When demicheleite-(Cl) (BiSCl) is calculated with HSE06+D3, the atomic volume is 24.5 A^3/atom. In experiments on BiSCl (Pnma), the volume is 25.33 Å³/atom (diffraction).

We ran r²SCAN on tetragonal CeSrN$_{2}$ in P4/nmm, tetragonal and found that its atomic volume is 17.3 A^3/atom. Experiment gives CeSrN2 (R-3m) a volume of 17.00 Å³/atom (diffraction).

When monoclinic RbCs$_{2}$I$_{3}$ in C2/m, monoclinic is calculated with HSEsol, the atomic volume is 53.8 A^3/atom.

We ran GGA-PBE on MgSO4 in P3121 and found that its atomic volume is 15.1 A^3/atom. In experiments on MgSO4 (Pnma), the volume is 11.35 Å³/atom (diffraction).

We ran r²SCAN on monoclinic PdBa$_{8}$Te$_{5}$O$_{24}$ in C2/m, monoclinic and found that its atomic volume is 15.2 A^3/atom.

When CsInCl3 in Fm-3m is calculated with r²SCAN, the atomic volume is 33.4 A^3/atom.

We ran r2SCAN+rVV10 on BaAgAs in P63/mmc and found that its atomic volume is 27.3 A^3/atom. When it is measured, the volume is 27.32 Å³/atom (diffraction).

When monoclinic MnLiO$_{3}$ in Cc, monoclinic is calculated with r²SCAN, the atomic volume is 8.6 A^3/atom.

We ran r²SCAN on ScInN2 in Pna21 and found that its atomic volume is 14.9 A^3/atom.

We ran r²SCAN on orthorhombic Co$_{4}$FePr in Cmmm, orthorhombic and found that its atomic volume is 14.8 A^3/atom.

We ran r2SCAN+rVV10 on orthorhombic NpSe$_{2}$ in Immm, orthorhombic and found that its atomic volume is 25.2 A^3/atom.

We ran HSEsol on trigonal Bi$_{2}$Mg$_{2}$Ba in P$\bar{3}$m1, trigonal and found that its atomic volume is 33.2 A^3/atom. As measured, Bi2Mg2Ba (P-3m1) has a volume of 33.63 Å³/atom (diffraction).